{"formula": "trigonal ZnSiN2", "sg": "P3m1, #156", "xc": "GGA-PBEsol", "elastic Debye temperature [K]": 670.8}
{"formula": "orthorhombic Si5CGe4", "sg": "Imm2, #44", "xc": "GGA-PBEsol", "remark": "doubtful", "elastic Debye temperature [K]": 502.4}
{"formula": "B27 TiSi", "xc": "GGA-PBEsol", "elastic Debye temperature [K]": 667.1}
{"formula": "orthorhombic Cs2TaNbO6", "sg": "Pmm2, #25", "xc": "GGA-PBEsol", "elastic Debye temperature [K]": 295.6}
{"formula": "tetragonal TaSi2", "sg": "I4/mmm, #139", "xc": "r2SCAN+rVV10", "elastic Debye temperature [K]": 558.2, "experimental value": "TaSi2 (P6222): Debye temperature = 465 K (calorimetric, low-temperature specific heat)"}
{"formula": "wurtzite AlAs", "xc": "GGA-PBEsol", "elastic Debye temperature [K]": 374.0, "experimental value": "AlAs (cubic, F-43m): Debye temperature = 417 K (300 K)"}
{"formula": "Mg2SnSiN4", "sg": "I-4", "xc": "GGA-PBE", "elastic Debye temperature [K]": 613.6}
{"formula": "InGaP2", "sg": "P3m1", "xc": "GGA-PBE", "elastic Debye temperature [K]": 340.7}
{"formula": "Sr2CaGa3Sn3H3", "sg": "R3", "xc": "GGA-PBEsol", "elastic Debye temperature [K]": 302.7}
{"formula": "monoclinic MnZnO2", "sg": "Cm, #8", "xc": "rigid-ion Morse (force field)", "remark": "doubtful", "elastic Debye temperature [K]": 326.5}
{"formula": "Hf3Si3N8", "sg": "P-6", "xc": "r²SCAN", "elastic Debye temperature [K]": 378.3}
{"formula": "Sn2CO6", "sg": "C2", "xc": "r²SCAN", "elastic Debye temperature [K]": 262.5}
{"formula": "monoclinic Cu2GaAlO4", "sg": "P2/m, #10", "xc": "GGA-PBEsol", "elastic Debye temperature [K]": 536.4}
{"formula": "wurtzite InP", "xc": "r²SCAN", "elastic Debye temperature [K]": 301.7, "experimental value": "InP (F-43m): Debye temperature = 321 K"}
{"formula": "monoclinic HfW2Ti5C8", "sg": "C2/m, #12", "xc": "GGA-PBE", "elastic Debye temperature [K]": 718.4}
{"formula": "CdCrTe2", "sg": "Cm", "xc": "PET-OMat-S (machine-learned potential)", "remark": "not the ground state; doubtful", "elastic Debye temperature [K]": 130.3}
{"formula": "HfWO4", "sg": "P4/mmm", "xc": "BLYP", "elastic Debye temperature [K]": 473.0}
{"formula": "LiNbO3-type MgSiO3", "xc": "GGA-PBEsol", "elastic Debye temperature [K]": 990.9, "experimental value": "MgSiO3 (enstatite, Pbca): Debye temperature = 731 K (298 K, from elastic constants, from room-temperature elastic moduli)"}
{"formula": "In3AlP3Sb", "sg": "Amm2", "xc": "PET-MAD-S 1.6 (machine-learned potential)", "elastic Debye temperature [K]": 278.1}
{"formula": "LuTaO4", "sg": "Cmmm", "xc": "GGA-PBE", "elastic Debye temperature [K]": 445.5}
{"formula": "tetragonal Ca2SbF", "sg": "P4/mmm, #123", "xc": "RPBE", "elastic Debye temperature [K]": 326.5}
{"formula": "trigonal Al2CS", "sg": "P3m1, #156", "case": "on the lattice of Ga2CS", "xc": "GGA-PBEsol", "elastic Debye temperature [K]": 612.4}
{"formula": "trigonal ordered Ga0.5Al0.5P", "sg": "P3m1, #156", "xc": "revPBE", "elastic Debye temperature [K]": 462.4}
{"formula": "wurtzite AlN", "sg": "P6_3mc, #186", "xc": "r²SCAN", "elastic Debye temperature [K]": 963.8, "experimental value": "Debye temperature = 970 K (300 K)"}
{"formula": "monoclinic In4GaAlAs6", "sg": "Cm, #8", "xc": "MACE-MPA-0 (machine-learned potential)", "elastic Debye temperature [K]": 237.9}
{"formula": "trigonal ordered Ga0.5Al0.5N", "sg": "P3m1, #156", "xc": "GGA-PBEsol", "elastic Debye temperature [K]": 726.3}
{"formula": "monoclinic Li2PbO2", "sg": "C2/c, #15", "xc": "GGA-PBE", "elastic Debye temperature [K]": 191.3}
{"formula": "full-Heusler Co2MnSi", "xc": "r²SCAN", "elastic Debye temperature [K]": 615.2, "experimental value": "Debye temperature = 520 K (calorimetric, low-temperature specific heat)"}
{"formula": "rhombohedral ScZnInO4", "sg": "R3m, #160", "xc": "GGA-PBEsol", "elastic Debye temperature [K]": 450.8}
{"formula": "rhombohedral ordered HgS0.5Se0.5", "sg": "R3m, #160", "xc": "PBE+D3", "remark": "doubtful", "elastic Debye temperature [K]": 113.6}
{"formula": "hexagonal ordered Sn0.5Ge0.5", "sg": "P6_3mc, #186", "xc": "GGA-PBEsol", "elastic Debye temperature [K]": 258.9}
{"formula": "rhombohedral B6Sb", "sg": "R-3m, #166", "xc": "GGA-PBE", "elastic Debye temperature [K]": 848.1}